Computed values

When GaAlIn3P5 (Cm) is calculated with AM05, the calculated electronic band gap is 1.32 eV.
We ran GW (G0W0@PBE) on zinc-blende BeSe (F-43m) and found that its calculated electronic band gap is 3.70 eV. In the lab, it shows a band gap of 4.2 eV.
When a (100)-oriented surface of FeB-type HfSi (thickness t = 13.8 Å) is calculated with r2SCAN meta-GGA, the calculated electronic band gap is 0.00 eV.
We ran PBE0@PBE on a 2D slab of InI (Cmcm) (1L) and found that its calculated electronic band gap is 3.58 eV.
When InSc2N3 (I4/mmm) is calculated with DFT (PBE), the calculated electronic band gap is 0.58 eV.
We ran PBE0@PBE on Sb2Se3 (Pnma) and found that its calculated electronic band gap is 1.82 eV. Experimentally, it has a band gap of 1.2 eV (orthorhombic).
When a 2D slab of BiSbI5Br is calculated with DFT-LDA, the calculated electronic band gap is 2.27 eV.
When the (001) surface of wolframite-type ScNbO4 (P2/c) (5.1 Å film) is calculated with r2SCAN meta-GGA, the calculated electronic band gap is 3.25 eV. As measured, bulk ScNbO4 (monoclinic wolframite-type, P2/c) has a band gap of 4.8 eV (powder, UV-vis diffuse reflectance).
When the (100) surface of CrNbO4 (I-4m2) (3.9 Å film) is calculated with AM05, the calculated electronic band gap is 0.38 eV. As measured, bulk CrNbO4 (alloy, P42/mnm) has a band gap of 2.39 eV (UV-vis diffuse reflectance).
We ran optB86b-vdW on a 2D slab of InS (P6_3/mmc) (1L) and found that its calculated electronic band gap is 1.87 eV. Experimentally, bulk InS (orthorhombic, Pnnm) has a band gap of 1.9 eV.
We ran r2SCAN meta-GGA on xenotime-type ScPO4 and found that its calculated electronic band gap is 5.19 eV. In the lab, it shows an optical gap of 7.5 eV (powder, exciton peak in VUV luminescence excitation spectrum).
We ran DFT (PBE) on a (100)-oriented surface of VScSi2 (Pmn2_1) (thickness t = 3.6 Å) and found that its calculated electronic band gap is 0.00 eV.
We ran GFN1-xTB (tight binding) on B6N3AsP2 (P31m) and found that its calculated electronic band gap is 0.70 eV.
When Zn2NCl (Pna21) is calculated with PBE+D3, the calculated electronic band gap is 2.16 eV. When Zn2NCl (Pna21) is measured, the band gap is 3.21 eV.
When Ta2YLaO8 (C2) is calculated with DFT (PBE), the calculated electronic band gap is 4.11 eV.
When chalcopyrite SnMgAs2 is calculated with HSE06@PBE, the calculated electronic band gap is 1.16 eV.